Calculated properties

At the HSE06@PBE level, the (010) surface of HfO2 in Pca21 (5.0 Å film) shows a calculated smallest direct gap of 5.426 eV. When bulk HfO2 (monoclinic, P21/c) is measured, the smallest direct gap is 5.61 eV (powder, 300 K, diffuse reflectance).
According to DFT (PBEsol), Cd2SeS in Cm has a shear modulus (Hill average) of 16.09 GPa, a Young's modulus (Hill average) of 44.07 GPa, an energy of mixing from CdSe and CdS in the P63mc structure of 2.726 meV/atom, a Poisson's ratio (Hill average) of 0.370, a longitudinal speed of sound in a polycrystal of 3.834 km/s and a transverse speed of sound in a polycrystal of 1.744 km/s.
At the hybrid DFT (HSE06) level, a neutral vacancy on the sulfur sublattice in a sheet of Al2SeS (36-atom cell) shows an ionization energy of 6.04 eV.
According to DFT-LDA, delta′-niobium nitride (10-10) in P63/mmc (10.3 Å film) (remark: doubtful: it includes the strain energy of another functional's geometry) has a surface energy of 2.79 J/m2.
According to DFT-LDA, Sc2S2Se in I-4m2 has a lattice constant a of 3.775 Å, a lattice constant c of 16.00 Å, a density of 3.393 g/cm³, a mean distance to the nearest neighbour of 2.476 Å and a shortest distance between two atoms of 2.394 Å.
At the rev-vdW-DF2 level, MoNbTe4 in P-6m2 shows a lattice constant a of 3.604 Å.
At the DFT-LDA level, a neutral vacancy on the tantalum sublattice in TaNbN2 in Imm2 (32-atom cell, from the pure elements) shows a formation energy of 3.95 eV.
At the rVV10 level, a sheet of GeBiSbTe4 in R3m (2 layers) (remark: doubtful) shows a work function of 4.37 eV.
At the rSCAN level, the (110) surface of Cs2NaScF6 in Fm-3m (6.1 Å film) shows a calculated band gap of 6.81 eV.
At the PBE+D3(BJ) level, neutral selenium on the tellurium site in Al2TeSe in R3m (52-atom cell) shows a mean outward shift of the defect site's first shell of neighbours of -0.091 Å and a largest shift of a host atom of 0.107 Å.
At the DFT (r2SCAN) level, Zr2Fe3Ga in P63/mmc shows a density of states within about 0.4 eV of the Fermi level of 0.616 states/eV per atom, a spin polarisation near the Fermi level of -9.92 % and a largest spin moment on one atom of 2.037 μB.
According to DFT (r2SCAN), NaHg2 (10-10) in P6/mmm (4.5 Å film) (remark: doubtful: it includes the strain energy of another functional's geometry) has a surface energy of 0.46 J/m2.
At the DFT (PBEsol) level, the (010) surface of Ge3Si in Imm2 (13.1 Å film, hydrogen-capped) shows a calculated band gap of 0.36 eV.
According to hybrid DFT (HSE06), titanium orthosilicate (100) in Cmmm (12.5 Å film) has an electron affinity of 5.94 eV.
According to PBE+D3(BJ), a sheet of MoW3S8 in R3m (1 layer) has a hole mass (harmonic mean over directions) of 0.456 m_e.
According to DFT (PBEsol), the (11-20) surface of RhCo in R-3m (5.2 Å film) (remark: doubtful) has a net magnetic moment of 1.43 μB/atom.
According to optB88-vdW, AsP2N5 in Cm (remark: doubtful: it includes the strain energy of another functional's geometry) has an energy of mixing from P3N5 and As3N5 in the Imm2 structure of 7.921 meV/atom.
At the DFT (PBEsol) level, rhodium (110) in Fm-3m (10.7 Å film) shows a density of states within about 0.2 eV of the Fermi level of 1.570 states/eV per atom.
At the CHGNet 0.3.0 (machine-learned potential) level, tetrapalladium sulfide (100) in P-421c (5.2 Å film) shows a surface energy of 0.54 J/m2.
According to DFT (PBEsol), 3C-silicon carbide in F-43m has a bulk modulus of 218 GPa. In experiments on SiC (F-43m), the bulk modulus is 237 GPa (3C zinc blende, powder XRD in diamond anvil cell).
According to DFT (PBE), the (11-20) surface of MoSi3C4 in P3m1 (4.7 Å film) has a work function of 4.84 eV.
According to DFT (PBE), a phosphorus dopant on an oxygen site (site 2 of 4) in HfNbTi2O8 in Cmm2 (1 in 16) has a density of states within about 0.4 eV of the Fermi level of 0.213 states/eV per atom, a spin polarisation near the Fermi level of 23.89 %, a net spin moment of the cell of 0.648 μB and a largest spin moment on one atom of 0.180 μB.
At the DFT (PBE) level, a neutral vacancy on the mercury sublattice in CdHgSSe in P3m1 (36-atom cell) shows a mean outward shift of the defect site's first shell of neighbours of -0.214 Å and a largest shift of a host atom of 0.270 Å.
At the DFT (r2SCAN) level, a neutral vacancy on the oxygen sublattice (site 5 of 5) in triclinic CaGe2O5 (32-atom cell, from the pure elements) shows a formation energy of 4.11 eV.